DFT results

SiO$_{2}$ [Pna2$_{1}$, orthorhombic] by PET-OMAD-S (machine-learned potential) => volume 15 Å³/atom; vs lab value: SiO2 (P3221): volume 12.55 Å³/atom (diffraction)